YIr2B2 (Fddd): theory against experiment

Volume
- calculated, DFT (PBEsol): 14.34 Å³/atom
- calculated, r2SCAN meta-GGA: 14.56 Å³/atom
- calculated, DFT (PBE): 14.73 Å³/atom
- calculated, HSE06 hybrid DFT: 14.42 Å³/atom
- calculated, r2SCAN+SOC: 14.53 Å³/atom
- calculated, HSE12s: 14.34 Å³/atom
- calculated, SevenNet-0 (machine-learned potential): 14.81 Å³/atom
- expt.: 14.40 Å³/atom (diffraction)